Task: estimate the MS2 result for hexagonal W₅B₂₁ [P6₃/m, #176].
Answer: isotropic modulus of rigidity 261 GPa, Young's modulus (isotropic average) 607 GPa and polycrystalline Poisson's ratio ν 0.161

Task: estimate the r²SCAN result for BIBO (BiB₃O₆).
Answer: E_form -2.29 eV/atom

Task: estimate the vdW-DF3-opt2 result for Cs2SO4 [Pnma] (remark: without LO-TO splitting).
Answer: top zone-centre optical mode 1086 cm⁻¹

Task: estimate the G0W0 from r²SCAN, plus r²SCAN's shift by spin-orbit coupling result for monoclinic SnNb₂O₆ [C2/c, #15] (structure relaxed at the r²SCAN level).
Answer: calculated bandgap 3.07 eV
As measured, it has an optical gap of 2.3 eV (powder, diffuse reflectance).

Q: What does PBE+D3 give for orthorhombic In₄Se₃ [Pnnm, #58]?
A: The calculated bandgap is 0.07 eV.
In the lab, In4Se3 (Pnnm) shows a band gap of 0.65 eV (approximate).

Task: estimate the AM05 result for matlockite-type SrClF [P4/nmm, #129].
Answer: cell volume per atom 19.7 A^3/atom
Experiment gives it a volume of 19.74 Å³/atom (diffraction).

Q: What does B3LYP give for L21 Cu₂MnAl?
A: The lattice parameter a is 6.034 Å.
Experimentally, it has a = 5.912 Å (cubic).

Q: What does AM05 give for phenakite (Be₂SiO₄)?
A: The isotropic modulus of rigidity is 94.9 GPa, the Young's modulus (isotropic average) is 242 GPa, the polycrystalline Poisson's ratio ν is 0.274, the single-crystal elastic constant C11 is 309 GPa, the single-crystal elastic constant C12 is 132 GPa and the single-crystal elastic constant C13 is 86.4 GPa.
Measurements on Be2SiO4 (R-3) find a shear modulus of 98.9 GPa (isotropic average of measured elastic constants), a C11 of 341.9 GPa (phenacite, single crystal, 298 K), a C12 of 148 GPa and a C13 of 136 GPa.

Task: estimate the r²SCANh result for cubic Pd₂HfGa [Fm-3m, #225].
Answer: cell volume per atom 16.1 A^3/atom

Task: estimate the PBE0 result for double perovskite Sr₂YTaO₆.
Answer: E_form -3.31 eV/atom

Task: estimate the r²SCAN+rVV10 result for NaCl-type GdN.
Answer: cell volume per atom 15.2 A^3/atom
Experiment gives it a volume of 15.62 Å³/atom (diffraction).

Task: estimate the PBE result for Cr2GeC MAX phase [P63/mmc].
Answer: lattice parameter a 2.947 Å and lattice constant c 12.004 Å
When Cr2GeC (P63/mmc) is measured, a = 2.954, c = 12.08 Å (MAX phase).

Task: estimate the B3LYP result for zircon-type TbPO₄.
Answer: total (electronic + ionic) dielectric constant 8.6
Experimentally, it has a static permittivity of 8.5 (ceramic, microwave frequency).

Q: What does r²SCAN+D3 give for α-MnAs [P63/mmc]?
A: The E_form is -0.47 eV/atom.
Experiment gives it a formation enthalpy of -56.91 kJ/mol (powder).

Task: estimate the r²SCANh result for gray As [R-3m, #166] (remark: it relaxed far from the starting structure).
Answer: isotropic modulus of rigidity 14.1 GPa, Young's modulus (isotropic average) 34.7 GPa, polycrystalline Poisson's ratio ν 0.228, single-crystal elastic constant C11 120 GPa, single-crystal elastic constant C12 20.9 GPa and single-crystal elastic constant C13 7.0 GPa
In experiments on it, the Young's modulus is 75.8 GPa, the C11 is 130 GPa (trigonal, single crystal, 298 K), the C12 is 19.7 GPa (α-As) and the C13 is 62.3 GPa (α-As).

Task: estimate the r²SCAN+D3 result for monoclinic Zn₂P₂S₆ [C2/m, #12].
Answer: calculated bandgap 2.55 eV
Experimentally, it has an optical gap of 3.3 eV (taking the gap as direct, at room temperature, from a Tauc plot of absorption, on a single crystal).

Task: estimate the rVV10 result for Na3Si17 [Fd-3m].
Answer: E_form 0.03 eV/atom

Task: estimate the r²SCAN0 result for rock salt RbBr [Fm-3m, #225] (geometry from r2SCAN plus rVV10 nonlocal correlation).
Answer: calculated bandgap 6.55 eV
In the lab, RbBr (Fm-3m) shows a band gap of 7.4 eV (rocksalt).

Q: What does revPBE+D3 give for cubic KI [Fm-3m, #225]?
A: The E_form is -1.54 eV/atom.
As measured, it has a formation enthalpy of -327.9 kJ/mol (compiled standard enthalpy).

Q: What does r²SCANh give for monoclinic CrS?
A: The spin magnetic moment of Cr is 3.40 μ_B.
In the lab, it shows an ordered moment of 3.4 μB (monoclinic, for Cr, neutron diffraction).

Q: What does optB86b-vdW give for AlB2-type TbB₂?
A: The lattice parameter a is 3.293 Å and the lattice constant c is 3.892 Å.
In the lab, TbB2 (P6/mmm) shows a = 3.28, c = 3.86 Å (hexagonal).

Task: estimate the HSE06, corrected for spin-orbit coupling result for Ba2YInTe5 [Cmc21].
Answer: calculated bandgap 1.20 eV
As measured, it has a band gap of 1.36 eV (powder, diffuse reflectance).

Q: What does BLYP give for cubic double perovskite Ba₂ZnWO₆ (remark: of the electrons alone, at long wavelengths)?
A: The refractive index is 2.19 and the birefringence Δn is 0.000.

Task: estimate the vdW-DF3-opt2 result for tetragonal La₅Si₃ [I4/mcm, #140].
Answer: magnetic moment per atom 0.00 μB/atom

Q: What does revPBE give for orthorhombic Na₂SiO₃ [Cmc2₁, #36]?
A: The cell volume per atom is 13.8 A^3/atom.
Experimentally, it has a volume of 12.58 Å³/atom (diffraction).

Task: estimate the PBE0 result for monoclinic Ca₄GdO(BO₃)₃ [Cm, #8].
Answer: isotropic modulus of rigidity 45.3 GPa, Young's modulus (isotropic average) 119 GPa, polycrystalline Poisson's ratio ν 0.310, single-crystal elastic constant C11 172 GPa, single-crystal elastic constant C12 65.8 GPa and single-crystal elastic constant C13 79.9 GPa

Task: estimate the rVV10 result for δ-Er2S3 [P21/m].
Answer: cell volume per atom 23.6 A^3/atom
When it is measured, the volume is 22.95 Å³/atom (diffraction).

Task: estimate the rVV10 result for β-NaBH₄ [P4₂/nmc, #137] (remark: in the model cell's axes, which needn't be the real crystal's).
Answer: single-crystal elastic constant C11 44.8 GPa, single-crystal elastic constant C12 10.5 GPa, single-crystal elastic constant C13 13.2 GPa, single-crystal elastic constant C33 48.9 GPa, single-crystal elastic constant C44 9.3 GPa and single-crystal elastic constant C66 9.1 GPa

Task: estimate the optB88-vdW result for D022 VAl₃.
Answer: spin magnetic moment of V 0.00 μ_B

Q: What does AM05 give for fluorite-type AuIn₂?
A: The lattice parameter a is 6.540 Å.
In the lab, it shows a = 6.502 Å (fluorite).

Q: What does optB86b-vdW give for cubic CuAl₂O₄ [Fd-3m, #227]?
A: The magnetic moment per atom is 0.14 μB/atom.

Task: estimate the r²SCAN result for rock salt RbF.
Answer: highest Γ-point phonon frequency including LO-TO splitting 271 cm⁻¹ and Γ-point LO phonon wavenumber 271 cm⁻¹
As measured, it has a zone-centre LO phonon of 289 cm⁻¹ (rock salt).